* monoclinic distrontium silicate, at a temperature of 300 K: r2SCAN meta-GGA lattice thermal conductivity 1.8 W m-1 K-1, lattice thermal conductivity without isotope scattering 1.8 W m-1 K-1, phonon thermal conductivity for a grain size of 100 nm 1.5 W m-1 K-1, thermal diffusivity due to phonons 0.82 mm²/s, constant-volume volumetric heat capacity ρc_v 2.22 MJ/(m³ K), anharmonic linewidth/frequency (heat-capacity-weighted, %) 3.3
* RaAc2PtO5 in P4/mbm, at 300 K: r2SCAN meta-GGA lattice thermal conductivity 2.6 W m-1 K-1, lattice thermal conductivity without isotope scattering 2.7 W m-1 K-1, phonon thermal conductivity for a grain size of 100 nm 2.1 W m-1 K-1, thermal diffusivity due to phonons 1.3 mm²/s, constant-volume volumetric heat capacity ρc_v 2.09 MJ/(m³ K), anharmonic linewidth/frequency (heat-capacity-weighted, %) 2.6
* BaGa(BO3)F2 in P63/m, at 300 K: r2SCAN meta-GGA lattice thermal conductivity (κl) along [100] 2.4 W m-1 K-1, b-axis lattice thermal conductivity 2.4 W m-1 K-1, κL,c 2.3 W m-1 K-1
* AuIn5Te8 in C2, monoclinic, at a temperature of 300 K: r2SCAN+rVV10 lattice thermal conductivity (κl) along [100] 0.92 W m-1 K-1, b-axis lattice thermal conductivity 0.82 W m-1 K-1, κL,c 0.96 W m-1 K-1
* BiInO4 in P2/c, monoclinic, at a temperature of 600 K: r2SCAN meta-GGA lattice thermal conductivity 5.3 W m-1 K-1, lattice thermal conductivity without isotope scattering 5.3 W m-1 K-1, phonon thermal conductivity for a grain size of 100 nm 3.9 W m-1 K-1, thermal diffusivity due to phonons 1.8 mm²/s, constant-volume volumetric heat capacity ρc_v 2.97 MJ/(m³ K), anharmonic linewidth/frequency (heat-capacity-weighted, %) 2.8
* DyMoO4Cl in C2/m, monoclinic, at a temperature of 300 K: r2SCAN meta-GGA lattice thermal conductivity 2.0 W m-1 K-1, lattice thermal conductivity without isotope scattering 2.0 W m-1 K-1, phonon thermal conductivity for a grain size of 100 nm 1.7 W m-1 K-1, thermal diffusivity due to phonons 1.1 mm²/s, constant-volume volumetric heat capacity ρc_v 1.90 MJ/(m³ K), anharmonic linewidth/frequency (heat-capacity-weighted, %) 4.3
* painite (CaAl9ZrO15(BO3)), at a temperature of 600 K: r2SCAN meta-GGA lattice thermal conductivity (κl) along [100] 3.3 W m-1 K-1, b-axis lattice thermal conductivity 3.3 W m-1 K-1, κL,c 5.0 W m-1 K-1
* MgZn3Se4 in I-42m, tetragonal, at a temperature of 300 K: r2SCAN meta-GGA lattice thermal conductivity (κl) along [100] 13 W m-1 K-1, b-axis lattice thermal conductivity 13 W m-1 K-1, κL,c 13 W m-1 K-1
* fluorite-type strontium dichloride, at a temperature of 300 K: r2SCAN+rVV10 lattice thermal conductivity 3.4 W m-1 K-1, lattice thermal conductivity without isotope scattering 3.4 W m-1 K-1, phonon thermal conductivity for a grain size of 100 nm 2.7 W m-1 K-1, thermal diffusivity due to phonons 2.4 mm²/s, constant-volume volumetric heat capacity ρc_v 1.42 MJ/(m³ K), anharmonic linewidth/frequency (heat-capacity-weighted, %) 4.2 [observed: thermal conductivity 2.2074 W/(m K) (ceramic, 299.01 K, hot pressed with 3 vol% TiO2, corrected for TiO2 and radiation, radial heat flow)]
* pirquitasite (AZTS) in I-4, tetragonal, at a temperature of 300 K: r2SCAN meta-GGA lattice thermal conductivity (κl) along [100] 0.84 W m-1 K-1, b-axis lattice thermal conductivity 0.84 W m-1 K-1, κL,c 0.77 W m-1 K-1
* CsNdHgSe3 in Cmcm, orthorhombic, at a temperature of 300 K: r2SCAN+rVV10 lattice thermal conductivity (κl) along [100] 1.3 W m-1 K-1, b-axis lattice thermal conductivity 0.43 W m-1 K-1, κL,c 0.97 W m-1 K-1
* AgInGeSe4 in I-4, tetragonal, at a temperature of 600 K: r2SCAN+rVV10 lattice thermal conductivity (κl) along [100] 1.1 W m-1 K-1, b-axis lattice thermal conductivity 1.1 W m-1 K-1, κL,c 1.0 W m-1 K-1
* yttrium oxysulphate (Y2O2(SO4)) in C2/c, monoclinic, at a temperature of 600 K: r2SCAN meta-GGA lattice thermal conductivity 2.4 W m-1 K-1, lattice thermal conductivity without isotope scattering 2.4 W m-1 K-1, phonon thermal conductivity for a grain size of 100 nm 2.2 W m-1 K-1, thermal diffusivity due to phonons 0.78 mm²/s, constant-volume volumetric heat capacity ρc_v 3.11 MJ/(m³ K), anharmonic linewidth/frequency (heat-capacity-weighted, %) 3.8
* SnBSe3 in P1, at 300 K: r2SCAN+rVV10 lattice thermal conductivity (κl) along [100] 1.6 W m-1 K-1, b-axis lattice thermal conductivity 0.91 W m-1 K-1, κL,c 1.0 W m-1 K-1
* SrAlSiN3 in P21, at 300 K: r2SCAN meta-GGA lattice thermal conductivity 18 W m-1 K-1, lattice thermal conductivity without isotope scattering 18 W m-1 K-1, phonon thermal conductivity for a grain size of 100 nm 7.4 W m-1 K-1, thermal diffusivity due to phonons 8.2 mm²/s, constant-volume volumetric heat capacity ρc_v 2.23 MJ/(m³ K), anharmonic linewidth/frequency (heat-capacity-weighted, %) 0.93
* MgV4O10 in Amm2, orthorhombic, at a temperature of 300 K: r2SCAN+U lattice thermal conductivity (κl) along [100] 2.9 W m-1 K-1, b-axis lattice thermal conductivity 4.0 W m-1 K-1, κL,c 1.9 W m-1 K-1
* SrMgVF6 in P-31c, at 600 K: r2SCAN+U lattice thermal conductivity (κl) along [100] 2.3 W m-1 K-1, b-axis lattice thermal conductivity 2.3 W m-1 K-1, κL,c 1.9 W m-1 K-1
* Zn2SnGeP4 in I-4, at 600 K: r2SCAN meta-GGA lattice thermal conductivity 14 W m-1 K-1, lattice thermal conductivity without isotope scattering 15 W m-1 K-1, phonon thermal conductivity for a grain size of 100 nm 6.0 W m-1 K-1, thermal diffusivity due to phonons 7.6 mm²/s, constant-volume volumetric heat capacity ρc_v 1.89 MJ/(m³ K), anharmonic linewidth/frequency (heat-capacity-weighted, %) 1.5
* AgScSnSe4 in Imma, orthorhombic, at a temperature of 300 K: r2SCAN+rVV10 lattice thermal conductivity (κl) along [100] 1.9 W m-1 K-1, b-axis lattice thermal conductivity 1.8 W m-1 K-1, κL,c 1.8 W m-1 K-1
* DyP5 in P21/m, monoclinic, at a temperature of 600 K: r2SCAN meta-GGA lattice thermal conductivity (κl) along [100] 3.0 W m-1 K-1, b-axis lattice thermal conductivity 4.4 W m-1 K-1, κL,c 3.8 W m-1 K-1
* BaY2Ge3O10 in P21/m, monoclinic, at a temperature of 600 K: r2SCAN meta-GGA lattice thermal conductivity 1.8 W m-1 K-1, lattice thermal conductivity without isotope scattering 1.8 W m-1 K-1, phonon thermal conductivity for a grain size of 100 nm 1.6 W m-1 K-1, thermal diffusivity due to phonons 0.67 mm²/s, constant-volume volumetric heat capacity ρc_v 2.60 MJ/(m³ K), anharmonic linewidth/frequency (heat-capacity-weighted, %) 4.7
* GaAsSeS3 in P1, triclinic, at a temperature of 600 K: r2SCAN+rVV10 lattice thermal conductivity 1.9 W m-1 K-1, lattice thermal conductivity without isotope scattering 1.9 W m-1 K-1, phonon thermal conductivity for a grain size of 100 nm 1.5 W m-1 K-1, thermal diffusivity due to phonons 1.1 mm²/s, constant-volume volumetric heat capacity ρc_v 1.67 MJ/(m³ K), anharmonic linewidth/frequency (heat-capacity-weighted, %) 3.0
* CrSnRuO6 in P42nm, at 300 K: r2SCAN+U lattice thermal conductivity 23 W m-1 K-1, lattice thermal conductivity without isotope scattering 24 W m-1 K-1, phonon thermal conductivity for a grain size of 100 nm 11 W m-1 K-1, thermal diffusivity due to phonons 8.4 mm²/s, constant-volume volumetric heat capacity ρc_v 2.79 MJ/(m³ K), anharmonic linewidth/frequency (heat-capacity-weighted, %) 0.88
* BaCuV2O7 in Pnma, orthorhombic, at a temperature of 600 K: r2SCAN meta-GGA lattice thermal conductivity (κl) along [100] 0.95 W m-1 K-1, b-axis lattice thermal conductivity 2.2 W m-1 K-1, κL,c 1.7 W m-1 K-1
* V2SiO4 in Pnma, at 600 K: r2SCAN+U lattice thermal conductivity (κl) along [100] 7.1 W m-1 K-1, b-axis lattice thermal conductivity 8.8 W m-1 K-1, κL,c 11 W m-1 K-1
* Cs2P2Se6 in Immm, orthorhombic, at a temperature of 300 K: r2SCAN+rVV10 lattice thermal conductivity 0.60 W m-1 K-1, lattice thermal conductivity without isotope scattering 0.60 W m-1 K-1, phonon thermal conductivity for a grain size of 100 nm 0.52 W m-1 K-1, thermal diffusivity due to phonons 0.50 mm²/s, constant-volume volumetric heat capacity ρc_v 1.19 MJ/(m³ K), anharmonic linewidth/frequency (heat-capacity-weighted, %) 4.2
* β-indium(II) selenide in P63/mmc, hexagonal, at a temperature of 300 K: r2SCAN+rVV10 lattice thermal conductivity (κl) along [100] 12 W m-1 K-1, b-axis lattice thermal conductivity 12 W m-1 K-1, κL,c 1.7 W m-1 K-1 [observed: InSe (R3m): thermal conductivity 8.5 W/(m K) (in the basal plane, 295 K, beam-offset time-domain thermoreflectance); InSe (γ, R3m): thermal conductivity 1.74 W/(m K) (along c)]
* calcium wolframate (CaWO4) in P2/c, monoclinic, at a temperature of 600 K: r2SCAN meta-GGA lattice thermal conductivity 1.8 W m-1 K-1, lattice thermal conductivity without isotope scattering 1.8 W m-1 K-1, phonon thermal conductivity for a grain size of 100 nm 1.7 W m-1 K-1, thermal diffusivity due to phonons 0.62 mm²/s, constant-volume volumetric heat capacity ρc_v 2.98 MJ/(m³ K), anharmonic linewidth/frequency (heat-capacity-weighted, %) 7.0
* marcasite-type ruthenium diarsenide, at a temperature of 600 K: r2SCAN meta-GGA lattice thermal conductivity (κl) along [100] 16 W m-1 K-1, b-axis lattice thermal conductivity 16 W m-1 K-1, κL,c 18 W m-1 K-1
* tricalcium tellurate (Ca3TeO6) in R-3, rhombohedral, at a temperature of 600 K: r2SCAN meta-GGA lattice thermal conductivity 4.4 W m-1 K-1, lattice thermal conductivity without isotope scattering 4.4 W m-1 K-1, phonon thermal conductivity for a grain size of 100 nm 3.3 W m-1 K-1, thermal diffusivity due to phonons 1.6 mm²/s, constant-volume volumetric heat capacity ρc_v 2.74 MJ/(m³ K), anharmonic linewidth/frequency (heat-capacity-weighted, %) 3.1
* Ba2La4CuPtO10 in Cmmm, at 300 K: r2SCAN meta-GGA lattice thermal conductivity (κl) along [100] 2.4 W m-1 K-1, b-axis lattice thermal conductivity 2.4 W m-1 K-1, κL,c 2.9 W m-1 K-1
* L10 NiCu, at a temperature of 300 K: r2SCAN meta-GGA (remark: metallic, and in good metals electrons carry most of the heat; the lattice part leaves out scattering by electrons, so may be too high) lattice thermal conductivity 22 W m-1 K-1, lattice thermal conductivity without isotope scattering 24 W m-1 K-1, phonon thermal conductivity for a grain size of 100 nm 19 W m-1 K-1, thermal diffusivity due to phonons 6.3 mm²/s, constant-volume volumetric heat capacity ρc_v 3.52 MJ/(m³ K), anharmonic linewidth/frequency (heat-capacity-weighted, %) 1.1